## Sr$_{2}$YVO$_{6}$ [Fm-3m]
PBEsol results
ρ$_{calc}$: 5.162 g/cm^3
mean nearest-neighbour distance: 2.098 angstrom
a-axis lattice constant: 8.087 angstrom
mean bond length between the Y site and its 6 nearest neighbours: 2.176 angstrom

## Ca$_{4}$PdO$_{6}$ [R-3c]
r²SCAN results
average volume per atom: 13 Å3/atom

## ordered Cd$_{0.25}$Zn$_{0.75}$O [P3m1], +1.5% (0001) biaxial strain, out-of-plane dimension fixed
PBEsol results
strain energy: 3.858 meV per atom
mean in-plane stress σ$_{∥}$ (positive = tensile): 3.982 GPa

## rutile tin dioxide
r²SCAN results
ρ$_{calc}$: 6.902 g/cm^3
a-axis lattice constant: 4.760 angstrom
c-axis lattice parameter: 3.201 angstrom
measured: density = 6.95 g/cm³ (cassiterite, single crystal), a = 4.74, c = 3.19 Å (rutile)

## AuLiZn$_{2}$ [Fm-3m]
PBE results
elastic constant C$_{44}$: 61.57 GPa
Poisson's ratio from the Hill-averaged bulk and shear moduli: 0.369

## rock-salt PbTe [Fm-3m], -2% uniaxial strain along [001]
PBE results
remark: doubtful
relative permittivity ε$_{r}$ (electronic contribution, averaged over directions): 27.10
long-wavelength index of refraction (isotropic average): 5.206
measured: unstrained PbTe (cubic, Fm-3m): electronic permittivity = 33; unstrained PbTe (rock-salt, Fm-3m): refractive index = 5.65 (near infrared)

## sodium sulfide [P6$_{3}$/mmc]
PBE+D4 results
average volume per atom: 20 Å3/atom
measured: Na2S (Fm-3m): volume = 23.39 Å³/atom (diffraction)

## As$_{2}$Si$_{3}$O$_{9}$ [P6$_{3}$/m]
r²SCAN+rVV10 results
remark: doubtful: it includes the strain energy of another functional's geometry
E$_{f}$: -2.4 eV/atom

## BaZnF4 [Cmc21], +1% uniaxial strain along [100], other dimensions held
r²SCAN results
total (electronic + ionic) dielectric constant: 13

## ordered Si$_{0.5}$Sn$_{0.5}$ [P6$_{3}$mc]
PBEsol results
frequency of the lowest Γ-point optical mode (negative values denote imaginary frequencies): 48.23 1/cm

## MoSb2 [Pnnm]
TPSS results
remark: doubtful: it includes the strain energy of another functional's geometry
E$_{f}$: 0.2 eV/atom

## Bi3AlO6 [R3]
WC results
calculated band gap E$_{g}$: 2.3 eV

## MgSc$_{2}$Ga$_{2}$ [P4/mbm], +1% isotropic strain within the (001) plane
r²SCAN results
a-axis lattice constant: 7.261 angstrom
c-axis lattice parameter: 3.796 angstrom
ρ$_{calc}$: 4.210 g/cm^3
mean nearest-neighbour distance: 2.711 angstrom
minimum first-shell coordination distance d$_{min}$ of Ga: 2.528 angstrom
d$_{max}$ from Ga to its first coordination shell: 2.904 angstrom
measured: unstrained MgSc2Ga2 (P4/mbm): a = 7.158, c = 3.917 Å (293 K, diffraction)

## ordered Ba$_{0.5}$Ca$_{0.5}$SnO$_{3}$ [P4/mmm]
LDA results
remark: doubtful
directionally averaged hole effective mass (harmonic mean): 1.675 m0

## CoNi$_{2}$Si$_{6}$ [P-3m1], under +2.25% shear between [1-100] and [0001]
r²SCAN results
electronic DOS in a window of about ±0.2 eV centered on the Fermi energy: 0.167 states/eV per atom

## KBiZr$_{2}$O$_{6}$ [P4/mmm]
PBE results
remark: without LO-TO splitting
highest Γ-point phonon frequency: 742 1/cm

## LaScSi$_{2}$O$_{7}$ [C2]
revTPSS results
average electron effective mass: 1.95 m0

## AgTlB4C4 [P2/m]
revTPSS results
electronic DOS in a window of about ±0.2 eV centered on the Fermi energy: 0.241 states/eV per atom

## CrPC [R-3m]
LDA results
electronic DOS in a window of about ±0.2 eV centered on the Fermi energy: 0.693 states/eV per atom

## WTiS$_{3}$Se [P3m1]
LDA results
remark: doubtful: it includes the strain energy of another functional's geometry
E$_{f}$: -1.1 eV/atom

## NiW [Pmm2], -1% isotropic strain within the (001) plane
PET-OMat-S (machine-learned potential) results
strain energy: 2.851 meV per atom
mean in-plane stress σ$_{∥}$ (positive = tensile): -3.387 GPa

## MgCd$_{2}$CuO$_{4}$ [Amm2]
PBE results
E$_{f}$: -1.2 eV/atom

## SiGe9 [Imm2]
GFN1-xTB (tight binding) results
frequency of the lowest Γ-point optical mode (negative values denote imaginary frequencies): 55.53 1/cm

## rock-salt magnesium oxide, +3% [111] uniaxial strain, lateral dimensions fixed
WC results
average electron effective mass: 0.33 m0

## BaSrZr2O6 [Amm2]
PBE results
remark: doubtful: the result may have an error that comes from the set-up or the analysis
average electron effective mass: 0.53 m0

## LiBTe$_{2}$ [P3m1]
SevenNet-l3i5 (machine-learned potential) results
frequency of the lowest Γ-point optical mode (negative values denote imaginary frequencies): 52.41 1/cm

## Na$_{4}$HgTl$_{3}$ [P-4m2]
PBE results
remark: doubtful
electronic DOS in a window of about ±0.2 eV centered on the Fermi energy: 0.269 states/eV per atom

## Ca$_{2}$TiMnO$_{6}$ [Fm-3m], in the Sr$_{2}$TiMnO$_{6}$ lattice
PBEsol results
average electron effective mass: 0.53 m0

## ordered ZrCoSb$_{0.75}$As$_{0.25}$ [P-43m]
RPBE results
frequency of the lowest Γ-point optical mode (negative values denote imaginary frequencies): 99.87 1/cm

## V2SiN2S2 [P-6m2], -2.4% biaxial strain in the (0001) plane
PBEsol results
average volume per atom: 11 Å3/atom

## ordered Zr$_{0.5}$Ti$_{0.5}$S$_{2}$ [P2$_{1}$]
LAK results
calculated band gap E$_{g}$: 0.8 eV

## Ba3Ti2SnO9 [Cm]
MACE-MPA-0 (machine-learned potential) results
E$_{f}$: -2.9 eV/atom